Calculated properties

We ran r²SCAN on Mg3CdO2S2 in C2 and found that its volume is 17.3 Å³ per atom.

When trigonal ReNb<sub>2</sub>S<sub>2</sub>Se<sub>4</sub> in No. 156 is calculated with DFT-LDA (remark: doubtful), the volume is 18.8 Å³ per atom.

We ran r²SCAN on rhombohedral Ba<sub>3</sub>Bi<sub>4</sub>O<sub>9</sub> in No. 155 and found that its volume is 19.9 Å³ per atom.

When tetragonal SrHg<sub>2</sub>In<sub>2</sub> in No. 139 is calculated with MACE-MPA-0 (machine-learned potential), the volume is 28.6 Å³ per atom.

When tetragonal LaTi<sub>2</sub>PdIr in No. 107 is calculated with HSE, the volume is 20.3 Å³ per atom.

When cubic Zr<sub>3</sub>As<sub>4</sub> in No. 220 is calculated with r2SCAN+SOC, the volume is 19.4 Å³ per atom.

We ran r2SCAN+rVV10 on orthorhombic Zr<sub>4</sub>RuCu in No. 65 and found that its volume is 19.0 Å³ per atom.

We ran GGA-PBEsol on trigonal zinc(II) oxide in No. 156 and found that its volume is 11.8 Å³ per atom. In the lab, ZnO (P63mc) shows a volume of 11.80 Å³/atom (diffraction).